BEEF-vdW run on Ru3Co2Rh3 [Pmm2, #25], P = 2.5 GPa finished: calculated band-gap energy = 0.00 eV
TPSS run on Fe2P2O7 [C2/m], -0.5% uniaxial strain along [010] (remark: doubtful: this method may have relaxed the cell to another structure than the given one) finished: calculated band-gap energy = 0.54 eV
r²SCAN run on Nb5Sn [Cmmm] finished: calculated band-gap energy = 0.00 eV
LDA run on HfSn2ZrS8 [C2/m] (remark: doubtful: the gap is so narrow that the bands may be crossed or inverted) finished: calculated band-gap energy = 0.14 eV
PBEsol run on Na2MnSnSe4 [I-4], -1.2% uniaxial strain along [001] finished: calculated band-gap energy = 0.76 eV
HSE06 run on GeSe2 [Fdd2, #43], +2.4% (100) biaxial strain, out-of-plane dimension fixed finished: calculated band-gap energy = 2.56 eV; vs experimental value: unstrained GeSe2 (amorphous): optical gap 2.1 eV (298 K)
r²SCAN+SOC run on VPtGe [P21/m, #11] finished: calculated band-gap energy = 0.00 eV
GW (G₀W₀@r²SCAN) run on Mg4Sn3S7 [Imm2, #44], P = 0.5 GPa finished: calculated band-gap energy = 0.62 eV
DD-r²SCANH run on C4H12Al2B12Cl12 [P21/c, #14], P = 2 GPa finished: calculated band-gap energy = 5.79 eV
r²SCAN50 run on CaPbMo2O8 [I-4] finished: calculated band-gap energy = 6.63 eV
HSE06 run on NaCdF3 [R3c], +2% uniaxial strain along [11-20] finished: calculated band-gap energy = 5.50 eV
HSE06 run on NiCu5 [Cmmm, #65], P = 2.5 GPa finished: calculated band-gap energy = 0.00 eV
HSE06 run on Cu4AlGa2BS8 [C2], -1% biaxial strain in the (001) plane finished: calculated band-gap energy = 2.84 eV
evGW0@r²SCAN run on RuO4 [I-42m, #121] finished: calculated band-gap energy = 5.96 eV
PBEsol run on InGaN2 [Pmc21, #26] finished: calculated band-gap energy = 0.48 eV; vs experimental value: In0.5Ga0.5N (alloy, wurtzite, P63mc): band gap 1.75 eV (film, 295 K, optical absorption)
HSE06+D3 run on AlGaS2 [Cm, #8] finished: calculated band-gap energy = 2.46 eV
PBE0 run on GaAlBSb3 [Cc, #9], P1 atomic arrangement with 71% mixed pairs finished: calculated band-gap energy = 1.72 eV
TASK run on CrGaB2O6 [R-3], spins parallel finished: calculated band-gap energy = 2.78 eV
HSE06 run on TmZnIn [P63/mmc, #194] finished: calculated band-gap energy = 0.00 eV
r²SCAN50+SOC run on C9H8INO2S [P-1, #2] finished: calculated band-gap energy = 6.05 eV
r²SCAN run on TaPt2Ni [Pmmn] finished: calculated band-gap energy = 0.00 eV
PBEsol run on Cs2PtIClBr2 [Pm] finished: calculated band-gap energy = 1.59 eV
HSE06 run on Pb2Sn2SeS3 [Cmmm, #65], -0.5% axial strain in the [001] direction finished: calculated band-gap energy = 0.00 eV
HSE06 run on Mg2SSe [I41/amd, #141] finished: calculated band-gap energy = 3.19 eV